r²SCAN predicts that Cs2I4Se (I4/mmm) has an electron effective mass m* of 0.61 m_e.
Tersoff (force field) predicts that ordered Ge0.625Si0.375 (Cm) has an average volume per atom of 21.6 Å³ per atom.
r²SCAN predicts that Ge6Ta2W (C222) has a formation energy from the elements of -0.06 eV/atom.
r²SCAN gives AsPPdRb2 (P21/m) (remark: doubtful) an electron effective mass m* of 0.89 m_e.
HSE12 gives InScAl3N5 (R3m) (+2.4% uniaxial strain along [0001]) an average volume per atom of 12.3 Å³ per atom.
PET-OMAD-S (machine-learned potential) predicts that AlAu2Mg (Cm) has a bulk modulus of 102 GPa.
GGA-PBEsol gives SnSi5 (Imm2) a G_VRH of 51.92 GPa, an aggregate Young's modulus Y (VRH) of 128.5 GPa, a Voigt-Reuss-Hill Poisson ratio ν_VRH of 0.238, an estimated Vickers hardness (empirical correlation) of 7.840 GPa and a polycrystalline longitudinal sound velocity of 6.813 km/s.
GAM gives Ag2MgPd3 (P-3m1) an average volume per atom of 17.2 Å³ per atom.
LDA predicts that AgCuScZn (F-43m) has a near-Fermi-level density of states (DOS, window half-width ≈ 0.2 eV) of 0.596 states/eV per atom and an average v_F of 5.093 10⁵ m/s.
r²SCAN predicts that NbNi2TiZn2 (P-3m1) has an average volume per atom of 13.4 Å³ per atom.
GGA-PBEsol gives Au4Fr4SSe3 (Imm2) (at 4.5 GPa) (remark: without LO-TO splitting) a top zone-centre optical mode of 351 cm-1.
MACE-MPA-0 (machine-learned potential) predicts that GeSi3Ti4Y4 (I4mm) has an aggregate shear-wave velocity V_S of 3.356 km/s and a θ_D from elastic constants of 405.1 K.
GGA-PBEsol predicts that K2NiF4-type barium orthostannate (+1% axial strain in the [110] direction) has an average volume per atom of 16.3 Å³ per atom. Experimentally, unstrained Ba2SnO4 (I4/mmm) has a volume of 16.17 Å³/atom (diffraction).
PET-OMAD-S (machine-learned potential) gives CdCu2S4Si (I-42m) a formation energy from the elements of -0.55 eV/atom.
GGA-PBEsol gives BaSb2O6 (barium antimonate) (P-31m) an average volume per atom of 15.7 Å³ per atom. In experiments on BaSb2O6 (P-31m), the volume is 15.59 Å³/atom (294 K, diffraction).
WC gives MgCd3STe3 (Amm2) (on the lattice of MgZn3STe3) a calculated min. direct gap of 0.750 eV.
GGA-PBEsol gives GeNbTi (P-62m) (remark: doubtful) an electron-phonon resistivity at 300 K of 117.7 μΩ cm.
vdW-DF3-opt2 predicts that Li3S3SbSe (Cm) has an average volume per atom of 22.3 Å³ per atom.
r²SCAN predicts that K2P2PbSn (P3m1) has a minimum optical phonon frequency ω_min at the Γ point (imaginary modes negative) of 35.72 cm-1.
r²SCAN predicts that PdPt2Sb2 (R-3m) (+2% axial strain in the [1-100] direction) has a mean transverse strain ε_trans of -0.822 %.
PET-MAD-S 1.6 (machine-learned potential) gives Y2Zn2Zr3 (R3m) an average volume per atom of 22.9 Å³ per atom.
GGA-PBEsol predicts that Ba2IrO6 (Fm-3m) has a formation energy from the elements of -1.69 eV/atom.
GGA-PBEsol predicts that Al2MoPt (P4/mmm) has a single-crystal elastic constant C13 of 181.3 GPa, a single-crystal elastic constant C33 of 202.8 GPa, a single-crystal elastic constant C44 of 114.6 GPa, an isotropically averaged Drude plasma energy of 4.688 eV, a Drude ħω_p (ab-plane component) of 5.056 eV and an intraband plasma frequency ω_p (E ∥ c) of 3.849 eV.
r²SCAN gives Al2CO (aluminum monoxycarbide) (R-3m) a lattice parameter a of 3.060 Å, a c-axis length of 29.22 Å, a ρ_calc of 3.447 g/cc, a mean nearest-neighbour (NN) spacing of 1.948 Å, a minimum distance from Al to its nearest neighbors of 1.886 Å and a longest Al–neighbour distance in the first coordination sphere of 2.188 Å. In experiments on Al2CO (wurtzite, P63mc), the density is 3.09 g/cm³ (X-ray density).
HSE predicts that Al4Ni3Pt (Pmmm) has a minimum optical phonon frequency ω_min at the Γ point (imaginary modes negative) of 49.60 cm-1.
r²SCAN gives AuSiSr (P63/mmc) a ρ_calc of 7.027 g/cc, a mean nearest-neighbour (NN) spacing of 2.775 Å, a lattice parameter a of 4.265 Å, a c-axis length of 9.380 Å and an average nearest-neighbor distance at the 3-coordinate Au site of 2.462 Å.
r²SCAN+D3(BJ) gives CuPN2 (I-42d) (-2.4% biaxial strain in the (110) plane) a strain energy of 15.46 meV per atom and a mean in-plane normal stress in the tension-positive convention of -11.11 GPa.
HSE12s predicts that Mo2N3Ta (Amm2) has a calculated E_g of 0.00 eV.
DSH+SOC gives LuNbO8Si2 (I-4) a calculated min. direct gap of 5.407 eV.
PET-OMat-S+D3(BJ) (machine-learned potential) predicts that In2O6SiZn (R-3) has a minimum optical phonon frequency ω_min at the Γ point (imaginary modes negative) of 115.8 cm-1, a mean κ_lat (T = 300 K) of 3.350 W/(m·K), a 300 K lattice thermal conductivity (LTC) transverse to the c axis of 3.141 W/(m·K), a c-axis κ_lat at 300 K of 3.770 W/(m·K) and an isotopically pure lattice thermal conductivity κ_pure at 300 K, averaged over x, y and z of 3.358 W/(m·K).
optB88-vdW gives AuSTe2 (Cm) (remark: doubtful: it includes the strain energy of another functional's geometry) a formation energy from the elements of 0.07 eV/atom.
r²SCAN gives CoGa2 (P4/mmm) an electron-phonon resistivity at 300 K of 9.4 μΩ cm.